Compound; Symmetry; System; Functional; Remark; Result; measured
MgCdZn2O4; Pmm2; -; rVV10; -; formation energy from the elements -1.76 eV atom⁻¹; -
InAlTe2; Cc; -; PET-OMAD-S (machine-learned potential); -; B0 21 GPa; -
B1 ZnO; -; shear strain of +5.4% between the [110] and [001] directions; DFT (r2SCAN); -; "average nearest-neighbor distance 2.140 angstrom; shortest Zn–neighbor distance in the first coordination shell 2.140 angstrom; longest center-to-vertex distance in the Zn coordination polyhedron 2.140 angstrom"; -
Pt4S3Se3Te2; P3m1; -; r2SCAN+rVV10; -; "crystal density 8.568 g/cm3; average nearest-neighbor distance 2.500 angstrom; a 3.713 angstrom; lattice constant c 22.22 angstrom; d_avg (Pt site to first-shell neighbours) 2.501 angstrom"; -
KCuCl2; R-3m; biaxial ε∥ = -1%, (0001) plane; DFT (PBEsol); -; "lowest optical phonon frequency at Γ (imaginary shown as negative) 86.59 cm-1; ε∞ (isotropic average) 2.337; mean long-wavelength refractive index 1.529; birefringence n∥ − n⊥ relative to the optic axis 0.147"; -
hafnon (HfSiO4); -; biaxial ε∥ = -1%, (100) plane; OFR2; -; atomic volume 10.5 A^3/atom; unstrained HfSiO4 (I41/amd): volume 10.73 Å³/atom (diffraction)
AlInWO6; P312; -; LAK; -; "hole conductivity effective mass (directional harmonic mean) 0.964 mₑ; ΔH_mix relative to Al2WO6 (P-31m) and In2WO6 (P-31m) 45.62 meV/atom"; -
Zn2SSe; P3m1; -0.5% biaxial strain in the (0001) plane; Stillinger-Weber (force field); -; "energy difference ΔE with respect to the unstrained lattice 0.456 meV/atom; half-trace of the in-plane stress tensor (compression negative) -0.735 GPa"; -
MgGaScSe2Te2; C2; -; PET-MAD-S 1.6 (machine-learned potential); -; B0 28 GPa; -
NaIF6; R-3; -; SevenNet-0 (machine-learned potential); doubtful: it relaxed to a cell whose proportions differ from the given one's by over 8%; formation energy from the elements -1.80 eV atom⁻¹; -
MgZr2Zn; P4/mmm; -; SG4; -; lowest optical phonon frequency at Γ (imaginary shown as negative) 95.20 cm-1; -
Ca4Po3Te; Pm-3m; -; DFT (r2SCAN); -; formation energy from the elements -1.71 eV atom⁻¹; -
TaVSn2; I4mm; -; DFT (PBEsol); -; ΘD (elastic) 272.0 K; -
Ti2Ru2CN; Imm2; -; DFT (r2SCAN); -; calculated energy gap 0.00 eV; -
Ti2Ag3; C2/m; -; hybrid DFT (HSE06); -; "density of states within about 0.2 eV of the Fermi energy 0.407 states/eV per atom; spin polarisation of the electronic states near the Fermi level 33.51 %; largest single-site spin moment (m_max) 1.543 Bohr magnetons"; -
chalcopyrite ZnSnAs2; -; uniaxial strain ∥ [001]: -0.8%; hybrid DFT (HSE06); -; lowest optical phonon frequency at Γ (imaginary shown as negative) 66.03 cm-1; -
C; Fd-3m; -2.4% uniaxial strain along [111]; DFT (PBEsol); -; "energy difference ΔE with respect to the unstrained lattice 13.09 meV/atom; uniaxial normal stress (compression negative) -31.11 GPa"; -
Hf2TiC2; R-3m; -; hybrid DFT (HSE06); -; calculated energy gap 0.00 eV; -
zinc blende ZnS; F-43m; biaxial ε∥ = -3%, (111) plane; hybrid DFT (HSE06); -; calculated energy gap 3.41 eV; unstrained ZnS (cubic, F-43m): band gap 3.8 eV (single crystal)
Sc3Ir2Ni; Cmmm; -; MACE-MPA-0 (machine-learned potential); -; atomic volume 16.6 A^3/atom; -
Al4N3As; Pmm2; -; hybrid DFT (HSE06); -; density of states within about 0.2 eV of the Fermi energy 0.086 states/eV per atom; -
Mg2ScPd; F-43m; -; MACE-MPA-0 (machine-learned potential); -; "longitudinal wave velocity of the polycrystalline aggregate 4.694 km/s; transverse acoustic velocity vT in polycrystalline form 2.331 km/s; ΘD (elastic) 290.0 K"; -
Na2MoBr6; R-3; under uniaxial strain of -4.5% in the [11-20] direction, other dimensions fixed; rVV10; without LO-TO splitting; highest Γ-point phonon frequency 227 cm-1; -
Cd3Zn3S4Se2; P3m1; -; DFT (PBEsol); without LO-TO splitting; highest Γ-point phonon frequency 330 cm-1; -